Calculated properties

Q: What does HSE06 give for tetragonal SrN2 (I4/mmm)?
A: The computed band gap is 0.94 eV.

Task: estimate the r2SCAN result for monoclinic RhPSe (P21/c).
Answer: electron density of states mass 1.3 m_e, effective density of conduction states at 300 K 3.6e+19 per cm³, distance to the next conduction band 0.00 eV, hole mass 0.33 m_e, hole density of states mass 0.62 m_e and effective density of valence states at 300 K 1.2e+19 per cm³

Q: What does r2SCAN give for tetragonal ScMgHfFe (P4mm)?
A: The Curie temperature is 430 K, the mean field temperature is 708 K, the Curie Weiss temperature is 708 K and the magnon bandwidth is 593 meV.

Q: What does r2SCAN+rVV10 give for monoclinic Ba6Rh2AsBr3 (C2/m)?
A: The energy of formation is -1.36 eV/atom.

Task: estimate the r2SCAN result for orthorhombic La2Ni3Si6 (Cmmm).
Answer: interband ε2 (0.5 eV) 33, interband ε2 (0.75 eV) 34, interband ε2 (1 eV) 33, interband ε2 (1.25 eV) 24, interband ε2 (1.5 eV) 18 and interband ε2 (2 eV) 16

Q: What does r2SCAN give for tetragonal NaBiWO4(SeO4) (I-4)?
A: The volume is 13.0 Å³/atom.

Q: What does HSE06 give for Ga5As3Te3 (Pmm2)?
A: The computed least direct gap is 0.43 eV, the computed band gap with spin-orbit coupling is 0.38 eV and the computed least direct gap with spin-orbit coupling is 0.42 eV.

Task: estimate the r2SCAN+U+rVV10 result for GaCrF3 (P-1).
Answer: hole mass (at 4° from [110]) 0.21 m_e, hole mass (at 6° from [1−1−1]) 2.9 m_e and hole mass (at 12° from [101]) 5.3 m_e

Q: What does r2SCAN give for tetragonal Y5Pd2Te (I4/mcm)?
A: The absorption of a small sphere in water (400 to 700 nm) is 25 μm²/μm³ and the absorption of a small sphere in water (700 to 1350 nm) is 6.1 μm²/μm³.

Q: What does r2SCAN give for hexagonal Li2O2 (P-62m)?
A: The gap slope with pressure is 5.7 meV/GPa, the computed gap slope with log volume is -0.47 eV, the computed least direct gap slope with log volume is -1.89 eV and the hydrostatic bulk modulus is 82.1 GPa.
Experiment gives Li2O2 (P63/mmc) a bulk modulus of 94.77 GPa (powder, synchrotron XRD in a diamond anvil cell to 57 GPa).

Q: What does r2SCAN+rVV10 give for rhombohedral Rb3AuS2 (R-3c)?
A: The quadrupole coupling size (S) is 17.2 MHz and the highest NQR line (S) is 8.62 MHz.

Q: What does r2SCAN give for γ-P3N5?
A: The bulk modulus is 146 GPa.
When P3N5 (Imm2) is measured, the bulk modulus is 116 GPa (powder, synchrotron XRD in a diamond anvil cell to 32.6 GPa).